DFT results

| Formula | Symmetry | Case | Method | Remark | Result | expt. |
|---|---|---|---|---|---|---|
| (110)-oriented chalcopyrite MgSiN2 surface | - | 8.2 Å thick | PET-OMAD-S (machine-learned potential) | - | surface energy σ 2.18 J m-2 | - |
| MgSiP2 | Pna21 | (010) surface, 8.1 Å film | r²SCAN+rVV10 | - | calculated band gap 1.82 eV | bulk MgSiP2 (chalcopyrite, I-42d): band gap 2.34 eV (UV-vis-NIR transmittance) |
| Mg2PCl | P3m1, #156 | - | GGA-PBEsol | - | calculated band gap 1.67 eV | - |
| (100)-oriented In2GaP3 surface | I-4m2, #119 | 8.2 Å thick | PBE+D3(BJ) | - | ionization potential 5.22 eV | - |
| K3AuO | Pm-3m, #221 | - | LAK | - | calculated band gap 0.68 eV | - |
| CsAgCl2 | P4/nmm | - | HSE | - | calculated band gap 3.65 eV | CsAgCl2 (Cmcm): optical gap 4.38 eV (powder, indirect, microcrystals grown with NaCl additive (Na/Ag = 0.5), Tauc plot) |
| β-Sn3N4 | - | neutral Sn vacancy (VSn), in the nitrogen-rich limit, using a cell of 28 atoms | MACE-MPA-0 (machine-learned potential) | - | formation energy 7.57 eV | - |
| LiC6 | P6/mmm | (10-10) surface, 3.7 Å film | GGA-PBEsol | - | work function φ 6.24 eV | - |
| ordered TiSnS3.5Te0.5 | Pm, #6 | neutral S on the Sn site (SSn) (site 2 of 2), 24-atom cell, μi = μi(pure element) | LDA | doubtful: it includes the strain energy of another functional's geometry | formation energy 1.81 eV | - |
| ordered Sn0.5Ge0.5O | - | two-dimensional crystal | GGA-PBEsol | doubtful: the cell and its end members may not have kept one structure | enthalpy of mixing from the two-dimensional end members SnO and GeO of the same structure type -7.259 meV/atom | - |
| ordered W0.5Mo0.5S2 | Pmma, #51 | neutral W vacancy (VW), 24-atom cell, μi = μi(pure element) | rev-vdW-DF2 | doubtful | formation energy 6.45 eV | - |
| InGa5P3Sb3 | Pm, #6 | - | PET-OMat-S (machine-learned potential) | - | cell volume per atom 26.1 Å³/atom | - |